| compound | space group | system | measured | method | mean atomic volume [A^3/atom] |
|---|---|---|---|---|---|
| InAl6Sb3As4 | C2/m | under 2 GPa | - | MACE-MPA-0 (machine-learned potential) | 20.8 |
| NbCdGa2 | P4/mmm | - | - | hybrid DFT (HSE06) | 17.1 |
| MgHf2Ir3 | P4/mmm | - | - | hybrid DFT (HSE06) | 16.6 |
| Ta2NbRu6Pt3 | C2/m | under 8 GPa | - | HSEsol | 14.0 |
| IGZO | R3m | -3% strain applied along the [11-20] axis | - | LC-ωPBE | 11.3 |
| Al5BiAs2Se3 | Pmm2 | - | - | PBEsol+D3(BJ) | 24.5 |
| Ba2AuCu | Amm2 | - | - | DFT (LDA) | 29.9 |
| MoPt3 | Pmmn | biaxial ε∥ = -1.6%, (100) plane | - | DFT-PBEsol | 14.7 |
| thallium tin trichloride | R-3 | - | - | rVV10 | 31.7 |
| Ca2Pd3Ga | R-3m | - | - | SCAN | 18.5 |
| In3GaSe2S2 | R3m | at 3 GPa | - | r2SCAN+rVV10 | 24.6 |
| BaCu2Te2 | P-3m1 | - | - | DFT-PBEsol | 26.1 |
| Hf2CuGe | P4/mmm | - | - | hybrid DFT (HSE06) | 17.5 |
| Sr2Ca2Pb2P2BiSb | Cm | - | - | rMS-RPBEl | 33.7 |
| TaPd2 | I4/mmm | - | TaPd2 (Immm): volume 15.36 Å³/atom (diffraction) | WC | 15.6 |
| Y4SbP2Se | P2/m | - | - | BEEF-vdW | 24.9 |
| Mg3Pt2Au | P4/mmm | biaxial ε∥ = -1.5%, (110) plane | - | DFT-PBEsol | 15.7 |
| Ti3Si4C7 | R3m | - | - | SevenNet-0 (machine-learned potential) | 11.5 |
| PdTl2F6 | Fm-3m | - | - | hybrid DFT (HSE06) | 18.9 |
| Cr3ReFe2Al2 | Fmmm | - | - | SevenNet-0 (machine-learned potential) | 12.2 |
| boron phosphide | P42/mnm | - | BP (F-43m): volume 11.77 Å³/atom (diffraction) | r2SCANh | 12.3 |
| ordered Si0.125Ge0.875O2 | P1 | - | - | DFT (r2SCAN) | 12.9 |
| ordered Sn0.25Si1.25Ge0.5C | P3m1 | - | - | DFT (r2SCAN) | 14.4 |
| Hg3PbS4 | P-43m | - | - | DFT (r2SCAN) | 28.2 |
| Zr4BN3 | Pm-3m | - | - | LAK | 13.0 |
| PbGeSiN4 | Imma | - | - | DFT-PBEsol | 11.1 |
| Y4Pt3Pd | P4/mmm | - | - | rMS-RPBEl | 21.3 |
| Rb3TlCl4 | I4/mmm | -1.5% biaxial strain in the (100) plane | - | r2SCAN+SOC | 34.3 |
| tetraarsenic triselenide | R-3m | - | - | rVV10 | 24.0 |
| Ga2S2Te | Cc | +1.5% strain applied along the [100] axis | - | DFT (r2SCAN) | 26.3 |
| Po3SeS5 | P1 | - | - | rVV10 | 27.7 |
| double perovskite Ba2ScNbO6 | Fm-3m | - | - | DFT (r2SCAN) | 14.0 |